Ba4Mo13N7O14 (space group P4/mmm, #123), NM calculation
functional: r2SCAN
volume: 12 Å^3/atom

Be2F5Tl (space group P31m, #157)
functional: r2SCAN+rVV10
volume: 13 Å^3/atom
observed: Be2F5Tl (P2/c): volume = 14.79 Å³/atom (diffraction)